* hexagonal diamond Sn (P6_3/mmc): DFT-r2SCAN volume per atom 35.4 Å^3/atom [expt.: Sn (I41/amd): volume 27.06 Å³/atom (298 K, diffraction)]
* Fe2CoNi (I-4m2): DFT-PBEsol lattice parameter a 3.466 angstrom, c lattice constant 7.200 angstrom, theoretical density 8.803 g cm⁻³, mean nearest-neighbour (NN) spacing 2.451 angstrom, shortest Co–neighbor distance in the first coordination shell 2.451 angstrom, largest Co–ligand distance in the first coordination shell 2.499 angstrom
* ordered W0.5Mo0.5Se2, nanosheet: GLLB-SC computed energy band gap 2.16 eV
* CdSnO3 (R3c): DFT-PBEsol volume per atom 12.5 Å^3/atom
* β-CdP2 (P43212): DFT-PBEsol computed energy band gap 1.39 eV [expt.: band gap 2.02 eV (single crystal, 293 K)]
* SnGe2Si3N8 (C2), -2.4% biaxial strain in the (001) plane: HSE06@PBE computed energy band gap 3.78 eV
* Ru3PtRh2 (P3m1): DFT-PBE D(EF) 1.169 states/eV per atom
* ordered Ba0.5Ca0.5RuO3 (I-42m): optB88-vdW volume per atom 12.5 Å^3/atom
* YAlN2 (P4/mmm): AM05 volume per atom 12.0 Å^3/atom
* Ba2WVO6 (Fm-3m): PBE+U volume per atom 14.0 Å^3/atom
* 3C-SiC (F-43m), +0.5% (001) biaxial strain: SCAN volume per atom 10.4 Å^3/atom [expt.: unstrained SiC (F-43m): volume 10.35 Å³/atom (diffraction)]
* TiSi2O6 (C2), -0.75% (001) biaxial strain: rigid-ion Morse (force field) strain-induced change in total energy 0.331 meV atom⁻¹, ⟨σ∥⟩ (tension positive) -0.491 GPa
* Ge6TeSe5 (Cm), uniaxially strained by +2.4% along [001]: DFT-PBEsol strain-induced change in total energy -0.106 meV atom⁻¹, uniaxial stress σ (positive in tension) -0.021 GPa
* MgAl2PbO6 (P4/mmm), 1.5 GPa: DFT-r2SCAN computed energy band gap 0.00 eV
* ordered Mg0.25Cd0.25Zn0.5O (Amm2): GW (G0W0@PBE) computed minimum direct band gap 1.606 eV
* sigma-Ni2P2O7: PBE+U computed band gap on the k-point mesh, which may exceed the true gap (0 if below 0.1 eV) 4.38 eV
* BaAl2HfO6 (R32), 6 GPa: HSE06@PBE computed minimum direct band gap 5.075 eV
* YAgGe (P-62m): DFT-r2SCAN D(E) averaged from about 0.2 eV below to about 0.2 eV above EF 0.103 states/eV per atom, Hill shear modulus 56.57 GPa, Young's modulus (Voigt–Reuss–Hill average) 140.5 GPa, C11 157.0 GPa, C12 49.37 GPa, C13 61.00 GPa
* Y2ScAlO6 (P4/mmm): LAK average electron effective mass 0.52 m0
* VNbSi2 (Pmmm): DFT-PBEsol theoretical density 5.897 g cm⁻³, mean nearest-neighbour (NN) spacing 2.537 angstrom, lattice parameter a 3.383 angstrom, lattice parameter b 3.781 angstrom, c lattice constant 4.403 angstrom, avg. NN distance at the V site (12 neighbors) 2.738 angstrom
* Be3TlNiF9 (P-6c2): DFT-r2SCAN net magnetization 0.14 μ_B/atom
* AuHgSn8 (C222), uniaxially strained by -1.6% along [100]: PET-MAD-S 1.6 (machine-learned potential) strain-induced change in total energy 0.837 meV atom⁻¹, uniaxial stress σ (positive in tension) -0.628 GPa
* MgMnS2 (C2/m): DFT-PBE lattice parameter a 6.317 angstrom, lattice parameter b 3.648 angstrom, c lattice constant 6.121 angstrom, theoretical density 3.376 g cm⁻³, mean nearest-neighbour (NN) spacing 2.596 angstrom, cell angle beta (conventional cell) 90.18 deg
* WSSe, nanosheet, ε_biax = -1% in plane: DFT-PBE strain-induced change in total energy 3.212 meV atom⁻¹, avg. in-plane σ2D (tension > 0) -1.637 N/m